{"compound": "Sn3GeSe8", "space_group": "P2/m", "system": "2D form, 1 layer", "method": "MACE-MPA-0+D3(BJ) (machine-learned potential)", "cleaving energy [J/m2]": 0.39}
{"compound": "C15 HfFe2", "system": "Cu_Fe, 1 in 16", "method": "PBE", "substitution energy [eV]": 0.75}
{"compound": "HAl5O8", "space_group": "P63mc", "system": "Zn substituting for Al (site 1 of 3), 1 in 10", "method": "r2SCAN+rVV10", "net spin magnetization integrated over the cell [Bohr magnetons]": 1, "maximum local spin moment [Bohr magnetons]": 0.227}
{"compound": "LiNbO3-type ZnTiO3", "experiment": "ZnTiO3 (R-3): band gap = 3.1 eV", "method": "HSE06", "theoretical widest band gap in the vicinity of the Fermi level [eV]": 4.478, "theoretical energy of the lowest unoccupied state relative to the highest occupied state [eV]": 4.478}
{"compound": "Pt3NiAl6", "space_group": "P3m1", "method": "r2SCAN", "electronic density of states near the Fermi level (within about 0.2 eV) [states/eV per atom]": 0.179}
{"compound": "WTiSi2", "space_group": "P-6m2", "method": "BLYP", "electronic density of states near the Fermi level (within about 0.2 eV) [states/eV per atom]": 0.452, "average Fermi velocity [10⁵ m/s]": 4.243}
{"compound": "Nb2W2Mo", "space_group": "C2/m", "method": "LDA", "minimum nearest-neighbour distance [angstrom]": 2.665}
{"compound": "Li6Ta2NbO6", "space_group": "P-31m", "method": "SCAN", "electronic density of states near the Fermi level (within about 0.4 eV) [states/eV per atom]": 0.165}
{"compound": "KO4Br", "space_group": "I41/a", "system": "(001) surface, 13.0 Å film", "method": "RPBE", "remark": "doubtful: it includes the strain energy of another functional's geometry", "surface energy γ [J/m2]": 0.07}
{"compound": "BiSbS3", "space_group": "Cm", "method": "r2SCAN+D3(BJ)", "electron effective mass m* [m₀]": 0.29}
{"compound": "HfTiSi2C4 (11-20) surface", "space_group": "P3m1", "system": "8.1 Å film", "method": "MACE-MPA-0+D3(BJ) (machine-learned potential)", "surface energy γ [J/m2]": 1.64}
{"compound": "Cu2HfP2", "space_group": "P-3m1", "system": "(0001) surface, 12.2 Å film", "method": "r2SCAN", "remark": "doubtful: it includes the strain energy of another functional's geometry", "surface energy γ [J/m2]": 0.70}
{"compound": "MoAlB MAB phase", "space_group": "Cmcm", "system": "(001) surface, 4.6 Å film", "experiment": "bulk MoAlB (Cmcm): band gap = 0 eV (a metal, no gap)", "method": "r2SCAN", "theoretical band-gap energy [eV]": 0.00}
{"compound": "Se", "space_group": "C2", "experiment": "Se (P3121): bulk modulus = 8.3 GPa (298 K)", "method": "rVV10", "B_0 [GPa]": 26}
{"compound": "L11 NiCu (11-20) surface", "space_group": "R-3m", "system": "6.2 Å film", "method": "RPBE", "remark": "doubtful: it includes the strain energy of another functional's geometry", "surface energy γ [J/m2]": 2.13}
{"compound": "Cd3SSeTe", "space_group": "P3m1", "method": "PBE", "lattice parameter a [angstrom]": 4.421, "unit-cell edge length c [angstrom]": 21.68}
{"compound": "SiGe (11-20) surface", "space_group": "P3m1", "system": "7.9 Å film, hydrogen-capped", "method": "HSE06", "theoretical lowest direct bandgap [eV]": 1.875}
{"compound": "ScAlN2 (11-20) surface", "space_group": "R-3m", "system": "4.5 Å film", "method": "MACE-MPA-0 (machine-learned potential)", "surface energy γ [J/m2]": 2.58}
{"compound": "CdHgZn3S5", "space_group": "R3m", "system": "(11-20) surface, 7.8 Å film", "method": "PBE", "remark": "doubtful: it includes the strain energy of another functional's geometry", "surface energy γ [J/m2]": 0.25}
{"compound": "WP2 (010) surface", "space_group": "Cmc21", "system": "16.6 Å film", "method": "revPBE", "work function [eV]": 4.77}
{"compound": "Nb2W2Al11Zn", "space_group": "Cm", "system": "far pair", "method": "PET-OMAD-S (machine-learned potential)", "pair association energy (negative favors association) [eV]": 0.115}
{"compound": "GeSi3", "space_group": "C2/m", "system": "P_Ge, 25% P", "method": "LDA", "lattice parameter a [angstrom]": 12.66, "cell parameter along the b axis [angstrom]": 3.846, "unit-cell edge length c [angstrom]": 6.650, "average nearest-neighbor distance at the 4-coordinate dopant site [angstrom]": 2.349, "relative change in volume per atom [%]": -1.993}
{"compound": "WMoSe4", "space_group": "Pmmn", "system": "neutral V_W, 24-atom cell", "method": "rev-vdW-DF2", "remark": "doubtful", "net spin magnetization integrated over the cell [Bohr magnetons]": 0.278, "maximum local spin moment [Bohr magnetons]": 0.057}
{"compound": "SnS2", "space_group": "I41/amd", "system": "As_S, 1 in 16", "method": "PBEsol", "remark": "doubtful", "net spin magnetization integrated over the cell [Bohr magnetons]": 0.332, "maximum local spin moment [Bohr magnetons]": 0.080}
{"compound": "Al3BN4", "space_group": "P-42m", "system": "neutral Li interstitial, under +2.4% of biaxial strain in the (001) plane, 32-atom cell", "method": "PBEsol", "maximum host-atom displacement Δr_max [angstrom]": 0.813}
{"compound": "Na3HF2 (001) surface", "space_group": "C2/m", "system": "12.7 Å film", "method": "HSE06@PBE", "theoretical band-gap energy [eV]": 4.73}
{"compound": "Ta2CN (11-20) surface", "space_group": "P3m1", "system": "6.5 Å film", "method": "PET-OMAD-S (machine-learned potential)", "surface energy γ [J/m2]": 1.84}
{"compound": "Mo3Sn (0001) surface", "space_group": "P63/mmc", "system": "7.0 Å film", "method": "PW91", "remark": "doubtful: it includes the strain energy of another functional's geometry", "surface energy γ [J/m2]": 1.30}
{"compound": "TaW2Si6", "space_group": "C2/m", "system": "Hf substituting for Ta, 1 in 5", "method": "r2SCAN+D3(BJ)-ATM", "electronic density of states near the Fermi level (within about 0.4 eV) [states/eV per atom]": 0.210}
{"compound": "LiZrNbCu", "space_group": "Pmm2", "method": "MACE-MPA-0 (machine-learned potential)", "formation energy from the elements [eV atom⁻¹]": 0.17}
{"compound": "NbWS3Te", "space_group": "P3m1", "system": "neutral V_W, 24-atom cell", "method": "r2SCAN", "electronic density of states near the Fermi level (within about 0.4 eV) [states/eV per atom]": 0.760}
{"compound": "HfZrO4", "space_group": "I41/a", "system": "(110) surface, 5.4 Å film", "method": "PBEsol", "electron affinity [eV]": 2.39}